First-principles data

formula, symmetry, case, method, remark, mean atomic volume [Å3/atom], expt.
AgGaHg2Te4, I-42m, -2.4% biaxial strain in the (001) plane, DFT (r2SCAN), -, 32, -
Pd2Te, P63/mmc, -, r²SCAN+SOC, -, 20, -
Cl6Cs2NaRh, Fm-3m, -, TM, -, 26, -
EuIr2Ti2, I4/mmm, -, DFT (PBEsol), -, 19, -
Au2BiCuSe4, I-42m, -, DFT (r2SCAN), -, 26, -
As3Ga7P4, R3m, -, DFT (PBEsol), -, 21, -
BiLaRb2S4, P2/m, -, r²SCAN+D4, -, 30, -
GeSSeSr, P4/mmm, -, DFT (r2SCAN), -, 26, -
AgCNS, R3m, -, PET-MAD-S 1.6 (machine-learned potential), -, 23, "AgCNS (C2/c): volume = 18.00 Å³/atom (293 K, diffraction)"
Au3NbTa, Cmcm, -, HISS, -, 17, -
Ag2In3Al3, R32, -, hybrid DFT (HSE06), doubtful: it relaxed to a cell whose proportions differ from the given one's by over 8%, 21, -
GaSe3Y, P3m1, -, r²SCAN+D3(BJ), -, 26, -
NbNi3, Pmmn, +0.8% biaxial strain in the (010) plane, DFT (PBEsol), -, 12, unstrained NbNi3 (Pmmn): volume = 12.44 Å³/atom (diffraction)
Al4IrPd, C2/m, -, r²SCAN+SOC, -, 14, -
CoGe2Hf, P4/nmm, -, mBEEF, -, 15, -
HgLi2SeSnTe3, Cm, -, DFT (PBEsol), -, 30, -
InMg8, I4/mmm, -, DFT (PBEsol), -, 22, -
zircon LuO4V, -, +0.8% biaxial strain in the (001) plane, r²SCAN+rVV10, -, 13, "unstrained LuO4V (I41/amd): volume = 12.80 Å³/atom (298 K, diffraction)"
Na2Hf3ZrN6, Cm, -, DFT (r2SCAN), -, 13, -
Mo5Ti, P2/m, -, HSE03, -, 15, -
ordered ScP0.25Sb0.75, Cmmm, -, DFT (PBEsol), -, 23, -
ZnSb, P-1, -, DFT (r2SCAN), -, 26, ZnSb (Pbca): volume = 24.41 Å³/atom (diffraction)
Cu2CdSnTe4, I-42m, +0.8% uniaxial strain along [001], DFT-LDA, -, 28, -
HfV3C4, Pmm2, -, DFT (PBEsol), -, 12, -